{"formula": "Ba3Hf3AsP5", "sg": "Cm", "xc": "PET-OMat-S (machine-learned potential)", "atomic volume [A^3/atom]": 25.1}
{"formula": "Sc2STe2", "sg": "Cm", "xc": "PET-OMat-S+D3(BJ) (machine-learned potential)", "atomic volume [A^3/atom]": 25.4}
{"formula": "tetragonal PdRh2Zn3", "sg": "P4/mmm, No. 123", "xc": "DFT-r2SCAN", "atomic volume [A^3/atom]": 13.5}
{"formula": "orthorhombic S3Sr", "sg": "Aea2, No. 41", "xc": "DFT-HSE06", "atomic volume [A^3/atom]": 25.4}
{"formula": "orthorhombic CrSi2", "sg": "Fddd, No. 70", "lab value": "CrSi2 (P6422): volume = 12.02 Å³/atom (diffraction)", "xc": "DFT-r2SCAN", "atomic volume [A^3/atom]": 11.6}
{"formula": "orthorhombic B4C2Rh4UY", "sg": "Cmmm, No. 65", "xc": "PET-OMat-S (machine-learned potential)", "atomic volume [A^3/atom]": 12.3}
{"formula": "monoclinic NbO10Ta2V", "sg": "Pm, No. 6", "xc": "DFT-HSE06", "atomic volume [A^3/atom]": 16.9}
{"formula": "orthorhombic Ag4NbPd10Ta", "sg": "Cmmm, No. 65", "xc": "DFT-PBEsol", "atomic volume [A^3/atom]": 15.3}
{"formula": "Ni6AgBi", "sg": "P4/mmm", "xc": "r²SCAN+rVV10", "atomic volume [A^3/atom]": 12.7}
{"formula": "gamma′-Fe3NNi", "xc": "DFT-r2SCAN", "atomic volume [A^3/atom]": 10.8}
{"formula": "monoclinic Ag2F10Mg3Zn", "sg": "Cm, No. 8", "xc": "DFT-HSE06", "atomic volume [A^3/atom]": 12.9}
{"formula": "orthorhombic Cd3MgS3Se", "sg": "Pmm2, No. 25", "xc": "DFT-HSE06", "atomic volume [A^3/atom]": 25.6}
{"formula": "CaZnAl", "sg": "Imm2", "xc": "DFT-r2SCAN", "atomic volume [A^3/atom]": 21.6}
{"formula": "cubic AgCl6Cs2Ga", "sg": "Fm-3m, No. 225", "xc": "PET-MAD-S 1.6 (machine-learned potential)", "atomic volume [A^3/atom]": 27.2}
{"formula": "rhombohedral Ni2Ru6ScY3", "sg": "R3m, No. 160", "xc": "DFT-r2SCAN", "atomic volume [A^3/atom]": 16.7}
{"formula": "orthorhombic SSc3Se2", "sg": "Immm, No. 71", "xc": "MACE-MPA-0 (machine-learned potential)", "atomic volume [A^3/atom]": 19.6}